Computed values

EuMnSb2 (I4/mmm, No. 139); PET-OMat-S (machine-learned potential) (remark: not the ground state); formation energy -0.48 eV/atom
CaF2-type cobalt disilicide; DFT (PBEsol); formation energy -0.57 eV/atom; vs experiment: formation enthalpy = -24.6 kcal/mol, or -0.356 eV/atom (298 K)
Ba5V5O14 (P-3m1, No. 164); PBE+U; formation energy -2.87 eV/atom
RhCuAl3 (P-3m1, No. 164); SevenNet-l3i5 (machine-learned potential); formation energy -0.59 eV/atom
PtSi (P63/mmc); PET-OMat-S (machine-learned potential); formation energy -0.59 eV/atom; vs experiment: PtSi (Pnma): formation enthalpy = -120 kJ/mol (298.15 K)
silver plumbite (C2/c, No. 15); DFT (PBE); formation energy -0.54 eV/atom
TaMo2 (I4/mmm, No. 139); DFT-LDA; formation energy -0.17 eV/atom
indium(I) iodide (Fm-3m, No. 225); PET-OMAD-S (machine-learned potential); formation energy -0.51 eV/atom; vs experiment: InI (orthorhombic, Cmcm): formation enthalpy = -116 kJ/mol
AlTaS4 (I41md, No. 109); DFT (PBEsol); formation energy -0.88 eV/atom
ErNi4Au (F-43m, No. 216); r2SCAN meta-GGA (remark: doubtful: it includes the strain energy of another functional's geometry); formation energy -0.25 eV/atom
LiSr3TaO6 (R-3c, No. 167); PW91; formation energy -3.10 eV/atom
NaBiSeTe (R3m); PET-MAD-S 1.6 (machine-learned potential); formation energy -0.75 eV/atom